Ga3Al4P2As5 in R3m; MVS; calculated largest Eg near the Fermi energy: 1.766 eV; calculated HOMO-LUMO energy gap ΔEHL: 1.766 eV
In₂MnZr₂S₆ in C2/m, #12, neutral copper interstitial, simulation box of 33 atoms; HSEsol (remark: not the ground state); calculated largest Eg near the Fermi energy: 0.809 eV; calculated HOMO-LUMO energy gap ΔEHL: 0.000 eV; M_tot per cell: 14 μB; largest on-site spin moment: 4.500 μB
wolframite InTaO4 in P2/c; r²SCAN; calculated largest Eg near the Fermi energy: 4.208 eV; calculated HOMO-LUMO energy gap ΔEHL: 4.208 eV
bixbyite In2O3 in Ia-3; PBE0; calculated largest Eg near the Fermi energy: 3.336 eV; calculated HOMO-LUMO energy gap ΔEHL: 3.336 eV; vs experiment: band gap = 2.8 eV (cubic, direct)
GaBPSb in P3m1, neutral Sb vacancy, 36-atom cell; HSE; calculated largest Eg near the Fermi energy: 0.389 eV; calculated HOMO-LUMO energy gap ΔEHL: 0.061 eV; M_tot per cell: 1 μB; largest on-site spin moment: 0.118 μB
In₄Al₃Sb₇ in Imm2, #44; HSE; calculated largest Eg near the Fermi energy: 1.036 eV; calculated HOMO-LUMO energy gap ΔEHL: 1.036 eV
InGaAlSb₃ in P3m1, #156, germanium substitutional on indium (site 1 of 2), substitution level 1/6; HSE; calculated largest Eg near the Fermi energy: 0.337 eV; calculated HOMO-LUMO energy gap ΔEHL: 0.000 eV
KHg2AlS4 in I222, neutral Hg-on-Al antisite, 32-atom cell; r²SCAN+rVV10; calculated largest Eg near the Fermi energy: 1.401 eV; calculated HOMO-LUMO energy gap ΔEHL: 0.000 eV
RbKCd₂As₂ in P4mm, #99; HSE; calculated largest Eg near the Fermi energy: 0.794 eV; calculated HOMO-LUMO energy gap ΔEHL: 0.794 eV
YTaO4 in Pmn21; HSEsol; calculated largest Eg near the Fermi energy: 4.725 eV; calculated HOMO-LUMO energy gap ΔEHL: 4.725 eV; vs experiment: YTaO4 (P2/c): band gap = 5.1 eV (powder, absorption edge and luminescence excitation)
Sc₂Ag₂SnS₆ in C2/m, #12; HSE; calculated largest Eg near the Fermi energy: 1.503 eV; calculated HOMO-LUMO energy gap ΔEHL: 1.503 eV
Pb₃O₄ in Pbam, #55, vanadium substitutional on lead (site 1 of 2), substitution level 1/12; r²SCAN0 (remark: doubtful: the run may have ended in a false, metastable or unconverged electronic or spin state); calculated largest Eg near the Fermi energy: 0.711 eV; calculated HOMO-LUMO energy gap ΔEHL: 0.000 eV; M_tot per cell: 0.000 μB; largest on-site spin moment: 0.000 μB; vs experiment: undoped Pb3O4 (red lead, P42/mbc): band gap = 2.14 eV
Sr₂SnO₄ in P4₂/ncm, #138; DD-r²SCANH; calculated largest Eg near the Fermi energy: 6.029 eV; calculated HOMO-LUMO energy gap ΔEHL: 6.029 eV; vs experiment: Sr2SnO4 (Cmce): optical gap = 4.6 eV (roughly, at an unstated temperature, by optical absorption)
MgB₇ in C2/m, #12, oxygen substitutional on boron (site 1 of 5), substitution level 1/56; GGA-PBEsol; calculated largest Eg near the Fermi energy: 0.403 eV; calculated HOMO-LUMO energy gap ΔEHL: 0.000 eV; vs experiment: undoped MgB7 (Imma): band gap = 1.9 eV (single crystal, UV-vis spectroscopy)
6H-ZnS, silicon substitutional on sulfur (site 1 of 3), substitution level 1/24; HSE (remark: doubtful); calculated largest Eg near the Fermi energy: 1.366 eV; M_tot per cell: 0.500 μB; largest on-site spin moment: 0.112 μB; vs experiment: undoped ZnS (6H, P63mc): band gap = 3.84 eV
K2TiS3 in C2/c, neutral Ti vacancy, 24-atom cell; HSE; calculated largest Eg near the Fermi energy: 2.554 eV; calculated HOMO-LUMO energy gap ΔEHL: 2.554 eV